DFT results

## silicon diarsenide (#42)
r²SCAN+rVV10 results
ΔE_f: 0.03 eV/atom
observed: SiAs2 (Pbam): formation enthalpy -11.1 kJ/mol (298 K, direct synthesis drop calorimetry)

## rhombohedral LaNiO3
r²SCAN+rVV10 results
ΔE_f: -2.56 eV/atom

## barium tin telluride Ba2SnTe4 (#121)
r2SCAN results
ΔE_f: -1.25 eV/atom

## calcium europium nitride CaEuN2 (#12)
r2SCAN results
ΔE_f: -0.96 eV/atom

## potassium thorium fluoride K2ThF6 (#189)
r2SCAN results
ΔE_f: -3.89 eV/atom

## CaFeMo2O8 (Immm)
r²SCAN+U results
ΔE_f: -2.02 eV/atom

## V5SiSb2 (#140)
r2SCAN results
ΔE_f: -0.31 eV/atom

## LaSiSb (#63)
r²SCAN+rVV10 results
ΔE_f: -0.84 eV/atom

## BaIrSi (P213)
PBE results
ΔE_f: -0.65 eV/atom

## lutetium indium telluride LuInTe2 (#194)
r²SCAN+rVV10 results
ΔE_f: -1.05 eV/atom

## Ti-Ru-Ir-Sn compound Ti2RuIr2Sn2 (#160)
PBE results
ΔE_f: -0.64 eV/atom

## rubidium cobalt oxide RbCoO2 (#129)
r²SCAN+rVV10 results
ΔE_f: -1.45 eV/atom

## NbMo4SiB2 (#140)
r2SCAN results
ΔE_f: -0.48 eV/atom

## sodium metaantimonite (#15)
HSE06 results
ΔE_f: -1.48 eV/atom

## scandium titanium nitride ScTi3N5 (#8)
r²SCAN+rVV10 results
ΔE_f: -1.80 eV/atom

## rubidium lithium vanadium sulfide Rb2LiVS4 (#70)
r²SCAN+rVV10 results
ΔE_f: -1.38 eV/atom

## Na4I3Br (#63)
PBE results
ΔE_f: -1.34 eV/atom

## LiTiP2S6 (#149)
r²SCAN+rVV10 results
ΔE_f: -0.83 eV/atom

## Hg3TaSe2F6 (#164)
r²SCAN+rVV10 results
ΔE_f: -2.02 eV/atom

## barium vanadium trisulfide (#14)
r2SCAN results
ΔE_f: -1.56 eV/atom

## La-Ga compound LaGa2 (#191)
PBE results
ΔE_f: -0.70 eV/atom
observed: formation enthalpy -207.6 kJ/mol (298 K, direct synthesis calorimetry)

## strontium ferrate(VI) (#88)
r²SCAN+U+rVV10 results
ΔE_f: -1.64 eV/atom

## lanthanum iridium platinum silicide La2Ir3PtSi4 (#115)
PBE results
ΔE_f: -1.01 eV/atom

## potassium nickel fluoride KNiF6 (#166)
r²SCAN+U results
ΔE_f: -1.56 eV/atom